Computed values

When a sheet of monoclinic Hf2SSe2Te (Pm, #6) (2 layers) is calculated with r2SCAN+rVV10, the theoretical band gap is 0.34 eV. When orthorhombic Al2Sc3N5 (Immm, #71) is calculated with optB88-vdW, the theoretical band gap is 0.64 eV. When tetragonal GaPO4 (I-4, #82) is calculated with PBEsol, the theoretical band gap is 4.80 eV. When GaPO4 (P3121) is measured, the band gap is 7.1 eV. We ran r2SCAN on the (110) facet of zinc-blende SiGe (7.9 Å film, hydrogen-capped) and found that its theoretical band gap is 1.50 eV. Experiment gives Si0.5Ge0.5 (alloy, amorphous) an optical gap of 1.43 eV (film, hydrogenated a-Si,Ge:H, about 50 at.% Ge, magnetron sputtered, Tauc plot). When cubic AlSb is calculated with PBEsol, the theoretical band gap is 1.14 eV. In experiments on it, the band gap is 1.6 eV (300 K). When MgCdZn6O8 (Cm) is calculated with LAK, the theoretical band gap is 1.50 eV. When hexagonal WSeTe (P6_3mc, #186) is calculated with HSE06, the theoretical band gap is 1.12 eV. We ran HSE06@PBE on monoclinic BiInS3 (Cm, #8) and found that its theoretical band gap is 1.91 eV. When BiInS3 (Pnma) is measured, the band gap is 1.3 eV (film, 500 nm, optical absorption). When the (001) surface of Al4GeO8 (C2/m) (7.6 Å film) is calculated with r2SCAN, the theoretical band gap is 2.54 eV. We ran r2SCAN on the (010) surface of Ga3PAs2 (Imm2) (12.0 Å film) and found that its theoretical band gap is 1.33 eV. When 4H-SiC (P6_3mc, #186) is calculated with LAK, the theoretical band gap is 3.05 eV. Experimentally, SiC (P63mc) has a band gap of 3.26 eV (4H, 300 K). We ran LDA on the (101) facet of tetragonal Zn2GeS4 (I-42m, #121) (4.7 Å film) and found that its theoretical band gap is 2.72 eV. When A-type La2O3 is calculated with HSE06@PBE, the theoretical band gap is 5.69 eV. Measurements on La2O3 (P-3m1) find a band gap of 5.4 eV. When Li4BaP2 (I41/amd) is calculated with AM05, the theoretical band gap is 1.21 eV. We ran PBEsol on the (010) facet of monoclinic Hg2SSe (Cm, #8) (8.5 Å film) and found that its theoretical band gap is 0.90 eV. We ran PBE on the (110) facet of cubic In (Im-3m, #229) (13.4 Å film) and found that its theoretical band gap is 0.00 eV. In the lab, bulk In (I4/mmm) shows a band gap of 0 eV (a metal, no gap).